* SnSe (tin monoselenide), ultrathin sheet, +2% in-plane biaxial strain: DFT (r2SCAN) (remark: doubtful: it relaxed to a cell whose proportions differ from the given one's by over 8%) calculated smallest direct gap 1.738 eV
* monoclinic Sr2HfZrO6 [P21/c]: TASK calculated smallest direct gap 5.123 eV
* tetragonal CdZnS2 [P-4m2], -0.5% equibiaxial strain in (110): HSE06@PBE calculated smallest direct gap 2.340 eV
* cubic barium zirconate [Pm-3m], -1.5% equibiaxial strain in (001): GW (G0W0 from PBEsol) calculated smallest direct gap 4.925 eV; vs experimental value: unstrained BaZrO3 (cubic perovskite, Pm-3m): smallest direct gap = 5.3 eV (Γ-Γ)
* SnSi2 [I-4m2], -2.25% biaxial strain in the (001) plane, other dimensions held: HSE06@PBE calculated smallest direct gap 0.773 eV
* rhombohedral ZnPbSTe [R3m]: hybrid DFT (HSE06) calculated smallest direct gap 0.933 eV
* Cs6OBr4 [R-3c]: HSE06+D3(BJ) calculated smallest direct gap 2.849 eV
* TiSi2O6 [C2]: vdW-DF-C09 calculated smallest direct gap 4.474 eV
* rhombohedral double perovskite Ba2BiTaO6: DFT (LDA) calculated smallest direct gap 2.517 eV; vs experimental value: Ba2BiTaO6 (R-3): band gap = 3.2 eV (film, 40 nm, optical absorption)
* orthorhombic GeSi3O8 [Immm], P = 4 GPa: optB88-vdW calculated smallest direct gap 4.155 eV
* InGaAlSb3 [P3m1]: DFT (r2SCAN) calculated smallest direct gap 0.187 eV
* half-Heusler TiCoAs [F-43m]: GW (G0W0 from PBE) calculated smallest direct gap 2.165 eV